Computed values

Compound, Symmetry, System, Functional, Result, experiment
MgCd3O4, Pm-3m, -, PBEsol, density of states within about 0.4 eV of the Fermi level 0.190 states/eV per atom; shear modulus (Hill average) 58.22 GPa; Young's modulus (Hill average) 154.4 GPa; highest zone-centre vibration of the computed cell 429.5 cm⁻¹; Poisson's ratio (Hill average) 0.326; longitudinal speed of sound in a polycrystal 5.626 km/s, -
NaTlSe2, R-3m, -, PBEsol, shear modulus (Hill average) 17.62 GPa; Young's modulus (Hill average) 45.67 GPa; elastic constant C11 66.03 GPa; elastic constant C12 35.27 GPa; elastic constant C13 21.79 GPa, -
fcc calcium, Fm-3m, -, PW91, "density of states within about 0.2 eV of the Fermi level 1.264 states/eV per atom; Drude plasma energy (mean over directions) 4.190 eV; resistivity times mean free path, ρλ (mean over directions) 12.02 10⁻¹⁶ Ω m²", -
B2 TiRu, Pm-3m, +2% biaxial strain in the (110) plane, PBE, volume 15.0 Å³/atom, unstrained TiRu (Pm-3m): volume = 14.47 Å³/atom (diffraction)
ilmenite-type magnesium metagermanate, -, -, PBEsol, lattice constant a 4.962 Å; lattice constant c 13.76 Å; density 4.923 g/cm³; mean distance to the nearest neighbour 1.902 Å, "a = 4.94, c = 13.76 Å (hexagonal, single crystal), density = 4.97 g/cm³ (ilmenite)"
lithium zinc thiophosphate (LiZnPS4), I-4, -, PET-OMat-S (machine-learned potential), mean lattice thermal conductivity at 300 K 4.201 W/(m K); lattice thermal conductivity across the c axis at 300 K 3.955 W/(m K); lattice thermal conductivity along the c axis at 300 K 4.694 W/(m K); mean lattice thermal conductivity at 300 K with a single isotope of each element 4.236 W/(m K), -
lanthanum aluminate (LaAlO3), P-6m2, -, r2SCAN, volume 16.5 Å³/atom, LaAlO3 (Pm-3m): volume = 11.08 Å³/atom (diffraction)
rock-salt NbC, Fm-3m, at 6 GPa, PBEsol, "density of states within about 0.2 eV of the Fermi level 0.354 states/eV per atom; mean Fermi velocity 8.312 10⁵ m/s; Drude plasma energy (mean over directions) 7.687 eV; resistivity times mean free path, ρλ (mean over directions) 6.981 10⁻¹⁶ Ω m²", -